When In3AlSb4 [Cm] is calculated with r2SCAN, the cell length a is 29.96 Å, the cell length b is 4.578 Å, the c lattice constant is 7.903 Å, the calculated density is 5.281 g cm⁻³ and the nearest-neighbor distance averaged over all atoms is 2.772 Å.
We ran PBEsol on cubic Mo [Im3̄m] (+2.4% uniaxial deformation along [111]) and found that its cell length a is 3.137 Å, its calculated density is 10.33 g cm⁻³, its nearest-neighbor distance averaged over all atoms is 2.697 Å, its shortest Mo–neighbor distance in the first coordination shell is 2.697 Å, its distance from Mo to its farthest first-shell neighbor is 2.774 Å and its average transverse strain is -0.798 %. Measurements on unstrained Mo (Im-3m) find a = 3.147 Å (powder, 298 K, X-ray diffraction). Measurements on unstrained Mo (bcc, Im-3m) find a density of 10.24 g/cm³ (293 K).
We ran PBE on trigonal AlGa₃In₂N₆ [P3m1] (+0.8% equibiaxial strain in (112̄0)) and found that its cell length a is 3.334 Å, its c lattice constant is 16.44 Å, its calculated density is 5.806 g cm⁻³, its nearest-neighbor distance averaged over all atoms is 1.988 Å, its shortest N–neighbor distance in the first coordination shell is 1.906 Å and its distance from N to its farthest first-shell neighbor is 2.212 Å.
We ran PBE+D3(BJ) on WReSe4 [Cm] (+1.6% biaxial strain in the (100) plane) and found that its cell length a is 12.85 Å, its cell length b is 3.286 Å, its c lattice constant is 5.776 Å, its calculated density is 9.456 g cm⁻³, its nearest-neighbor distance averaged over all atoms is 2.517 Å and its shortest Re–neighbor distance in the first coordination shell is 2.494 Å.
When rhombohedral CdHgSSe [R3m] is calculated with PBEsol, the cell length a is 4.237 Å, the c lattice constant is 20.72 Å, the calculated density is 6.557 g cm⁻³, the nearest-neighbor distance averaged over all atoms is 2.561 Å, the shortest Hg–neighbor distance in the first coordination shell is 2.571 Å and the distance from Hg to its farthest first-shell neighbor is 2.659 Å.
We ran LDA on trigonal C₃Cr₂Nb₂Si [P3m1] and found that its cell length a is 3.006 Å, its c lattice constant is 21.75 Å, its calculated density is 6.906 g cm⁻³ and its nearest-neighbor distance averaged over all atoms is 2.129 Å.
When InGaSTe [Fmmm] is calculated with r2SCAN, the cell length a is 6.952 Å, the cell length b is 11.04 Å, the c lattice constant is 11.60 Å, the calculated density is 5.137 g cm⁻³, the nearest-neighbor distance averaged over all atoms is 2.792 Å and the shortest Ga–neighbor distance in the first coordination shell is 3.350 Å.
When rhombohedral Al₅Ta [R3̄c] (+0.75% uniaxial deformation along [0001]) is calculated with PBEsol, the cell length a is 5.000 Å, the c lattice constant is 26.64 Å, the calculated density is 5.456 g cm⁻³, the nearest-neighbor distance averaged over all atoms is 2.745 Å, the shortest Ta–neighbor distance in the first coordination shell is 2.761 Å and the distance from Ta to its farthest first-shell neighbor is 2.888 Å.
When tetragonal AsCu₃Se₄ [I4̄2m] (pressure: 3 GPa) is calculated with LDA, the cell length a is 5.423 Å, the c lattice constant is 10.73 Å, the calculated density is 6.122 g cm⁻³, the nearest-neighbor distance averaged over all atoms is 2.324 Å, the shortest As–neighbor distance in the first coordination shell is 2.425 Å and the distance from As to its farthest first-shell neighbor is 2.425 Å. In the lab, AsCu3Se4 (I-42m) at ambient pressure shows a = 5.57, c = 10.957 Å (298 K) and a density of 5.61 g/cm³.
When wurtzite CdS [P63mc] (+0.75% biaxial strain in the (0001) plane) is calculated with PBE, the cell length a is 4.235 Å, the c lattice constant is 6.793 Å, the calculated density is 4.547 g cm⁻³, the nearest-neighbor distance averaged over all atoms is 2.578 Å, the shortest S–neighbor distance in the first coordination shell is 2.578 Å and the distance from S to its farthest first-shell neighbor is 2.580 Å. When unstrained CdS (greenockite, P63mc) is measured, the density is 4.824 g/cm³ (calculated from cell, X-ray cell). When unstrained CdS (wurtzite, P63mc) is measured, a = 4.16, c = 6.756 Å.
We ran PBE on orthorhombic O₅TiW [Pmc2₁] (+2% equibiaxial strain in (001)) and found that its cell length a is 3.562 Å, its cell length b is 5.685 Å, its c lattice constant is 11.85 Å, its calculated density is 4.313 g cm⁻³, its nearest-neighbor distance averaged over all atoms is 1.819 Å and its shortest W–neighbor distance in the first coordination shell is 1.750 Å.
We ran rev-vdW-DF2 on orthorhombic AlB₃N₃P [Imm2] (pressure: 3 GPa) and found that its cell length a is 5.694 Å, its cell length b is 6.085 Å, its c lattice constant is 4.944 Å, its calculated density is 2.567 g cm⁻³, its nearest-neighbor distance averaged over all atoms is 1.546 Å and its shortest N–neighbor distance in the first coordination shell is 1.443 Å.
We ran PBEsol on tetragonal Mn₃NNi [P4/mmm] (-1% uniaxial deformation along [110]) and found that its cell length a is 3.681 Å, its c lattice constant is 3.736 Å, its calculated density is 7.792 g cm⁻³, its nearest-neighbor distance averaged over all atoms is 1.995 Å, its shortest N–neighbor distance in the first coordination shell is 1.840 Å and its distance from N to its farthest first-shell neighbor is 1.868 Å.
We ran r2SCAN+D3(BJ) on In3GaTeSe3 [Pm] (-0.75% biaxial strain in the (001) plane) and found that its cell length a is 6.916 Å, its cell length b is 4.000 Å, its c lattice constant is 8.844 Å, its calculated density is 5.486 g cm⁻³, its nearest-neighbor distance averaged over all atoms is 2.593 Å and its shortest Ga–neighbor distance in the first coordination shell is 2.476 Å.
We ran PBEsol on BiCoO3 [P4mm] (at 5 GPa) and found that its cell length a is 3.682 Å, its c lattice constant is 3.978 Å, its calculated density is 9.728 g cm⁻³ and its nearest-neighbor distance averaged over all atoms is 1.952 Å.
We ran PBE on hexagonal S₆SnTa₃ [P6₃/mcm] and found that its cell length a is 5.806 Å, its c lattice constant is 14.71 Å, its calculated density is 6.604 g cm⁻³, its nearest-neighbor distance averaged over all atoms is 2.523 Å, its shortest Ta–neighbor distance in the first coordination shell is 2.482 Å and its distance from Ta to its farthest first-shell neighbor is 2.496 Å.
When triclinic CaCo₃Cs₄F₁₂ [P1] is calculated with PBE+U, the cell length a is 6.350 Å, the cell length b is 6.351 Å and the c lattice constant is 10.89 Å.
We ran rev-vdW-DF2 on AlBN2 [P-3m1] and found that its cell length a is 2.875 Å, its c lattice constant is 13.85 Å, its calculated density is 2.206 g cm⁻³ and its nearest-neighbor distance averaged over all atoms is 1.660 Å.
We ran PBEsol on orthorhombic HfO₈Ti₂Zr [Pmm2] and found that its cell length a is 3.875 Å, its cell length b is 3.889 Å, its c lattice constant is 10.08 Å, its calculated density is 5.391 g cm⁻³, its nearest-neighbor distance averaged over all atoms is 1.980 Å and its shortest Hf–neighbor distance in the first coordination shell is 2.010 Å.
We ran PBE on tetragonal HgSSnTe [P4/mmm] (pressure: 1.5 GPa) and found that its cell length a is 4.115 Å, its c lattice constant is 6.271 Å, its calculated density is 7.490 g cm⁻³ and its nearest-neighbor distance averaged over all atoms is 2.910 Å.
We ran rev-vdW-DF2 on trigonal Ge₂SbScTe₅ [P3m1] (-1% equibiaxial strain in (0001)) and found that its cell length a is 4.174 Å, its c lattice constant is 17.18 Å, its calculated density is 6.086 g cm⁻³, its nearest-neighbor distance averaged over all atoms is 2.919 Å, its shortest Ge–neighbor distance in the first coordination shell is 2.891 Å and its distance from Ge to its farthest first-shell neighbor is 3.087 Å.
We ran PBE+D3(BJ) on trigonal Mo₃ReS₇Se [P3m1] (+2% equibiaxial strain in (0001)) and found that its cell length a is 3.232 Å, its c lattice constant is 23.90 Å, its calculated density is 5.972 g cm⁻³, its nearest-neighbor distance averaged over all atoms is 2.418 Å, its shortest Re–neighbor distance in the first coordination shell is 2.389 Å and its distance from Re to its farthest first-shell neighbor is 2.390 Å.
We ran r2SCAN+D3(BJ) on SiS2-type BeBr₂ and found that its cell length a is 5.512 Å, its cell length b is 10.40 Å, its c lattice constant is 5.526 Å, its calculated density is 3.539 g cm⁻³ and its nearest-neighbor distance averaged over all atoms is 2.189 Å. Experiment gives it a = 5.569, b = 10.405, c = 5.543 Å (diffraction, on the paper's own axes) and a density of 3.465 g/cm³ (orthorhombic, 298 K).
We ran PBE on Nb2AsP3 [Cm] (-2.25% uniaxial strain along [001]) and found that its cell length a is 9.015 Å, its cell length b is 3.324 Å, its c lattice constant is 7.489 Å, its calculated density is 5.929 g cm⁻³, its nearest-neighbor distance averaged over all atoms is 2.507 Å and its shortest P–neighbor distance in the first coordination shell is 2.330 Å.
We ran PBE+U on monoclinic Ca₂CrO₉V₂ [P2₁] and found that its cell length a is 7.947 Å, its cell length b is 5.904 Å, its c lattice constant is 8.524 Å and its lattice parameter β (conventional cell) is 111.1 degrees.
We ran PBE on orthorhombic Al₈Cr₂LaTl₂ [Cmcm] and found that its cell length a is 9.597 Å, its cell length b is 10.73 Å and its c lattice constant is 9.471 Å.
We ran r2SCAN on fluorite CdF₂ (pressure: 4.5 GPa) and found that its cell length a is 5.339 Å, its calculated density is 6.564 g cm⁻³, its nearest-neighbor distance averaged over all atoms is 2.312 Å, its shortest Cd–neighbor distance in the first coordination shell is 2.312 Å, its distance from Cd to its farthest first-shell neighbor is 2.312 Å and its relative volume change is -3.541 %. Measurements on CdF2 (Fm-3m) at ambient pressure find a density of 6.39 g/cm³. Measurements on CdF2 (fluorite, Fm-3m) at ambient pressure find a = 5.389 Å.
We ran PBEsol on orthorhombic Co₂PtSi₆ [Immm] (-1.5% equibiaxial strain in (100)) and found that its cell length a is 3.868 Å, its cell length b is 5.510 Å, its c lattice constant is 11.25 Å, its calculated density is 6.667 g cm⁻³, its nearest-neighbor distance averaged over all atoms is 2.304 Å and its shortest Si–neighbor distance in the first coordination shell is 2.278 Å.
When RuCuAl4 [P4/mmm] (+1.5% biaxial strain in the (110) plane) is calculated with PBEsol, the cell length a is 4.272 Å, the c lattice constant is 5.472 Å, the calculated density is 4.534 g cm⁻³, the nearest-neighbor distance averaged over all atoms is 2.527 Å, the shortest Ru–neighbor distance in the first coordination shell is 2.523 Å and the distance from Ru to its farthest first-shell neighbor is 2.736 Å.
We ran PBE on CaPbSn2O6 [Amm2] (at 8 GPa) and found that its cell length a is 4.108 Å, its cell length b is 7.946 Å, its c lattice constant is 7.925 Å, its calculated density is 7.456 g cm⁻³ and its nearest-neighbor distance averaged over all atoms is 2.138 Å.
When γ-KNO₃ (+2% uniaxial deformation along [11̄00]) is calculated with PBE, the cell length a is 5.597 Å, the c lattice constant is 9.350 Å, the calculated density is 2.013 g cm⁻³, the nearest-neighbor distance averaged over all atoms is 1.586 Å, the shortest N–neighbor distance in the first coordination shell is 1.269 Å and the distance from N to its farthest first-shell neighbor is 1.272 Å. Experimentally, unstrained KNO3 (Pnma) has a density of 2.1 g/cm³ (specific gravity). Experimentally, unstrained KNO3 (R3m) has a = 5.487, c = 9.156 Å (diffraction).
When tetragonal AsCuHg [P4/nmm] (pressure: 1.5 GPa) is calculated with PBE, the cell length a is 3.909 Å, the c lattice constant is 7.309 Å, the calculated density is 10.08 g cm⁻³, the nearest-neighbor distance averaged over all atoms is 2.496 Å, the shortest Hg–neighbor distance in the first coordination shell is 2.764 Å and the distance from Hg to its farthest first-shell neighbor is 2.873 Å.